DFT results

Li₂AgPS₄ (I4̄2m) by r²SCAN => density 2.932 g/cm³, mean distance to the nearest neighbour 2.210 Å, lattice constant a 5.592 Å, lattice constant c 10.18 Å, mean distance from the P site to its 4 nearest neighbours 2.055 Å
BaMg₂As₂O₈ (R3̄) by PBEsol => hole mass (harmonic mean over directions) 1.832 m_e, shear modulus (Hill average) 43.76 GPa, Young's modulus (Hill average) 106.2 GPa, elastic constant C11 179.6 GPa, elastic constant C12 60.47 GPa
Sc2RuNi (P4/mmm) by r²SCAN => lattice constant a 3.200 Å, lattice constant c 6.232 Å, density 6.496 g/cm³, mean distance to the nearest neighbour 2.744 Å, shortest distance from Ni to its first shell of neighbours 2.755 Å, longest distance from Ni to its first shell of neighbours 2.755 Å
HfAg₅ (P4/mmm), +1% (001) biaxial strain by HSE06 (remark: without LO-TO splitting) => highest zone-center phonon frequency 154 cm⁻¹
ordered Hf₀.₅Ti₀.₅Ru (P4/mmm), with the lattice vectors of HfRu₂In by PBEsol => density of states within about 0.2 eV of the Fermi level 0.253 states/eV per atom, mean Fermi velocity 6.269 10⁵ m/s, Drude plasma energy (mean over directions) 4.242 eV, Drude plasma energy (in the basal plane) 4.293 eV, Drude plasma energy (along c) 4.137 eV, resistivity times mean free path, ρλ (mean over directions) 18.76 10⁻¹⁶ Ω m²
Sr2Zn4InGaGe2 (Amm2) by HSE06 => lowest optical phonon at the zone centre (negative if imaginary) 63.01 cm⁻¹
EuPtAgGe₂ (I4̄m2) by PBEsol (remark: not the ground state) => elastic constant C13 87.04 GPa, elastic constant C33 157.2 GPa, elastic constant C44 43.52 GPa, largest spin moment on one atom 6.727 μB, Poisson's ratio (Hill average) 0.338, longitudinal speed of sound in a polycrystal 3.759 km/s
SrMg₂As₂ (P3̄m1), +4.5% axial strain along [0001] at fixed cross-section by PBEsol => mean distance to the nearest neighbour 2.790 Å, shortest distance from As to its first shell of neighbours 2.676 Å, longest distance from As to its first shell of neighbours 2.794 Å
scheelite-type barium tungsten oxide, 4.5 GPa by r²SCAN (remark: without LO-TO splitting) => highest zone-center phonon frequency 951 cm⁻¹ [measured: BaWO4 (scheelite, tetragonal, I41/a) at ambient pressure: highest zone-centre phonon = 924 cm⁻¹ (powder, Raman)]
Y₂Pt₂Au (Immm) by r²SCAN (remark: doubtful: the average over energy may be far from the value at the Fermi level itself, and can even change the other way) => density of states within about 0.2 eV of the Fermi level 0.419 states/eV per atom
MgHg3ZnTe5 (R3m) by r²SCAN (remark: without LO-TO splitting) => highest zone-center phonon frequency 261 cm⁻¹
Sc₄InN₂S (P6̄m2), with the lattice vectors of Sc₄InC₂S by HSE06 => density of states within about 0.2 eV of the Fermi level 0.395 states/eV per atom
ScAlSi (P6̄2m) by PET-OMAD-S (machine-learned potential) => lowest optical phonon at the zone centre (negative if imaginary) 133.3 cm⁻¹
ordered Sr₀.₂₅Ca₀.₇₅O (Pm3̄m) by r²SCAN+D4 => static dielectric constant 18
La₂PtS (R3̄m), with the lattice vectors of La₂PtSe by PET-OMat-S (machine-learned potential) (remark: without LO-TO splitting) => highest zone-center phonon frequency 165 cm⁻¹
InSbS₃ (C2/m) by sX-LDA => calculated smallest direct gap 1.531 eV
10H-ZnS (P63mc), +1.5% biaxial strain in the (11-20) plane by r²SCAN (remark: without LO-TO splitting) => highest zone-center phonon frequency 334 cm⁻¹ [measured: unstrained ZnS (F-43m): highest zone-centre phonon = 276.9 cm⁻¹ (inelastic neutron scattering at room temperature)]
In3GaSbAs3 (Amm2) by PET-OMat-S (machine-learned potential) => elastic Debye temperature 235.1 K
VP2 (C2/m), +0.8% uniaxial strain along [001] by r²SCAN => volume 14 Å³ per atom
NaClF₆ (R3̄) by PBEsol => lowest optical phonon at the zone centre (negative if imaginary) -49.80 cm⁻¹, mean electronic relative permittivity 2.559, long-wavelength refractive index (mean over directions) 1.600, birefringence (extraordinary less ordinary index) 0.058
Zr₆CN₅ (P4/mmm) by HISS => density of states within about 0.4 eV of the Fermi level 0.245 states/eV per atom
Zn₂Al₇ (P3̄1m) by AM05 => volume 16 Å³ per atom
wurtzite-kesterite CZSiS, -1.2% (100) biaxial strain by r²SCAN => lattice constant a 6.113 Å, lattice constant b 6.293 Å, lattice constant c 9.458 Å, density 4.091 g/cm³, mean distance to the nearest neighbour 2.194 Å, shortest distance from Cu to its first shell of neighbours 2.266 Å [measured: Cu2ZnSiS4 (Pc): a = 6.134 Å (synchrotron powder X-ray diffraction, on the paper's own axes); unstrained Cu2ZnSiS4 (β, orthorhombic): density = 3.981 g/cm³ (180 K, X-ray density)]
ordered In₀.₄Ga₀.₆N (Imm2) by LDA => hole mass (harmonic mean over directions) 0.914 m_e
KRbLaYTe4 (P2/m), -0.8% biaxial strain in the (001) plane by DD-RSH-CAM => calculated smallest direct gap 2.442 eV
Pb₂H₂O₂ClBr (P3m1) by HSE06 => volume 20 Å³ per atom
CaCuSn (P4/nmm) by SevenNet-l3i5 (machine-learned potential) => volume 24 Å³ per atom
ZrNi2Si2 (I4/mmm), -2.25% biaxial strain in the (110) plane, other dimensions held by HSE12s (remark: without LO-TO splitting) => highest zone-center phonon frequency 531 cm⁻¹
ScPtAu (I4mm) by r²SCAN => lattice constant a 3.477 Å, lattice constant c 8.780 Å, density 13.68 g/cm³, mean distance to the nearest neighbour 2.800 Å
L12 Fe₃Ge by PBEsol+DMFT => largest lasting moment of a d shell in the paramagnet 1.504 μB, largest instantaneous moment of a d shell 2.176 μB, mass enhancement of the quasiparticles 3.898
Na₂ScGaS₄ (I4̄) by HSE06 => calculated smallest direct gap 3.963 eV
In₂Bi₂Se₅ (P3̄m1) by SevenNet-0+D3(BJ) (machine-learned potential) => volume 27 Å³ per atom